AgGaOS [Pmm2], -3.6% biaxial strain in the (010) plane | PBEsol | mean atomic volume: 16.3 Å^3/atom
Hf2ZrNbO8 [C222] | MACE-MPA-0 (machine-learned potential) | lowest zone-centre optic mode frequency (negative when imaginary): 83.16 cm^-1
HfSTe [P3m1], -2% uniaxial strain along [11-20] | PBE+D3(BJ) | average DOS within approximately ±0.2 eV of the Fermi level: 0.256 states/eV per atom | Fermi velocity averaged over the Fermi surface: 4.205 10⁵ m/s | E_strained − E_unstrained: 2.799 meV atom⁻¹ | uniaxial stress (tension positive): -1.662 GPa
anatase HfO2 [I41/amd] | LDA | energy relative to the P21/c phase: 71.15 meV atom⁻¹
AgIn2Sn2 [I4/mmm], +1% uniaxial strain along [110] | PET-OMAD-S (machine-learned potential) | mean atomic volume: 23.9 Å^3/atom
RePt3S6Se2 [P2/m] | r2SCAN+rVV10 | net magnetization: 0.20 μ_B/atom
ordered In0.75Al0.25N [R3m], on the lattice of In3GaN4 | GFN1-xTB (tight binding) | single-crystal elastic constant C44: 30.45 GPa | isotropic Poisson ratio (VRH): 0.319 | longitudinal wave velocity of the polycrystalline aggregate: 4.741 km s⁻¹ | speed of sound (shear waves, polycrystal): 2.446 km s⁻¹ | θ_D from the mean sound velocity: 322.9 K
beta-H2CdO2 | PET-OMAD-S+D3(BJ) (machine-learned potential) | mean atomic volume: 9.4 Å^3/atom [experimental value: H2CdO2 (Cm): volume 9.85 Å³/atom (diffraction)]
wurtzite aluminum arsenide [P6_3mc] | PBEsol | lowest zone-centre optic mode frequency (negative when imaginary): 67.09 cm^-1
chromium(III) telluride (Cr2Te3) [P-31c] | PBEsol | cell length a: 6.762 Å | unit-cell edge length c: 11.95 Å | mass density: 6.833 g/cm³ | nearest-neighbor distance averaged over all atoms: 2.683 Å | distance from tellurium to the closest atom in its first coordination shell: 2.678 Å | distance from Te to its farthest first-shell neighbor: 2.745 Å [experimental value: a = 6.787, c = 12.059 Å (trigonal Cr2S3 type, first of three samples), density 7 g/cm³]
PbBi2TiO6 [R3], -1% biaxial strain in the (0001) plane | LDA+U | mean atomic volume: 14.6 Å^3/atom
RuNiGeSi [Pm] | LDA | mean bond length between the Ru site and its 10 nearest neighbours: 2.601 Å